Compound, Space group, System, experiment, Theory, V/N [Å^3/atom]
TiO2(B), C2/m, -, TiO2 (P42/mnm): volume 10.41 Å³/atom (diffraction), MACE-MPA-0+D3(BJ) (machine-learned potential), 12.1
ordered Mg0.25Zn0.75O, I-42m, -, -, PET-OMat-S+D3(BJ) (machine-learned potential), 12.1
LaOs3Pb2, P6/mmm, at 3 GPa, -, MACE-MPA-0 (machine-learned potential), 21.0
FeNi2, Cmmm, -, -, AM05, 10.6